Computed values

When YTaO4 [P-4m2] is calculated with r2SCAN, the enthalpy of formation is -3.33 eV atom⁻¹. Experiment gives YTaO4 (M' monoclinic, P2/c) a formation enthalpy of -2067 kJ/mol (powder, 298 K, oxide melt solution calorimetry with literature oxide enthalpies). When La2TiInO6 [P4/mmm] is calculated with PBEsol, the enthalpy of formation is -2.75 eV atom⁻¹. We ran WC on ZrW2TaSi8 [C222] (remark: doubtful: it includes the strain energy of another functional's geometry) and found that its enthalpy of formation is -0.41 eV atom⁻¹. We ran SevenNet-l3i5 (machine-learned potential) on LaIn2BO6 [R32] and found that its enthalpy of formation is -1.93 eV atom⁻¹. When Bi3SbSe6 [R3m] is calculated with LDA, the enthalpy of formation is -0.30 eV atom⁻¹. When PbB2SnO6 [R-3] is calculated with PBE (remark: doubtful: it includes the strain energy of another functional's geometry), the enthalpy of formation is -1.96 eV atom⁻¹. When WPF [P-6m2] is calculated with PET-MAD-S 1.6 (machine-learned potential) (remark: doubtful: it includes the strain energy of another functional's geometry), the enthalpy of formation is -0.51 eV atom⁻¹. We ran PBE on PbSi3C4 [P3m1] and found that its enthalpy of formation is 0.36 eV atom⁻¹. We ran PBE+D3(BJ) on Hf2Se3Te [P-3m1] and found that its enthalpy of formation is -1.20 eV atom⁻¹. When SiO2 [P6222] is calculated with PBEsol, the enthalpy of formation is -2.90 eV atom⁻¹. Measurements on SiO2 (phase not stated) find a formation enthalpy of -911 kJ/mol (298 K, crystalline). When CdSn3O4 [P3m1] is calculated with PBEsol, the enthalpy of formation is -1.09 eV atom⁻¹. When In3Ga2As5 [R3m] is calculated with LDA, the enthalpy of formation is -0.23 eV atom⁻¹. When CoZn2O3 [Cmc2_1] (ferromagnetic configuration) is calculated with PBEsol (remark: doubtful: it includes the strain energy of another functional's geometry), the enthalpy of formation is -1.15 eV atom⁻¹. We ran r2SCAN on HfNb3O8 [C2/m] and found that its enthalpy of formation is -3.02 eV atom⁻¹. We ran PBE+U on YNiFeO4 [P-1] and found that its enthalpy of formation is -2.37 eV atom⁻¹. When VAl3N [Pm-3m] is calculated with SevenNet-l3i5 (machine-learned potential), the enthalpy of formation is 0.13 eV atom⁻¹. When MgSnN2 [R3m] is calculated with LDA, the enthalpy of formation is -0.47 eV atom⁻¹. We ran optB88-vdW on SnSi3C2Ge2 [P3m1] (remark: doubtful: it includes the strain energy of another functional's geometry) and found that its enthalpy of formation is 0.36 eV atom⁻¹. We ran vdW-DF-C09 on AgHV2O6 [R3] and found that its enthalpy of formation is -1.84 eV atom⁻¹. We ran r2SCAN on cubic PbTiO3 [Pm-3m] (remark: doubtful: it includes the strain energy of another functional's geometry) and found that its enthalpy of formation is -2.58 eV atom⁻¹. In the lab, PbTiO3 (tetragonal, P4mm) shows a formation enthalpy of -1145.2 kJ/mol (298 K). We ran revPBE on NbVO4 [I4_1md] (remark: doubtful: it includes the strain energy of another functional's geometry) and found that its enthalpy of formation is -2.39 eV atom⁻¹. When TaSi2C3 [P3m1] is calculated with optB88-vdW (remark: doubtful: it includes the strain energy of another functional's geometry), the enthalpy of formation is -0.11 eV atom⁻¹. We ran PET-OMat-S (machine-learned potential) on Ti3CN2 [Cmcm] and found that its enthalpy of formation is -1.51 eV atom⁻¹. When ZnSiN2 [Ima2] is calculated with revPBE+D3(BJ) (remark: doubtful: it includes the strain energy of another functional's geometry), the enthalpy of formation is -0.43 eV atom⁻¹.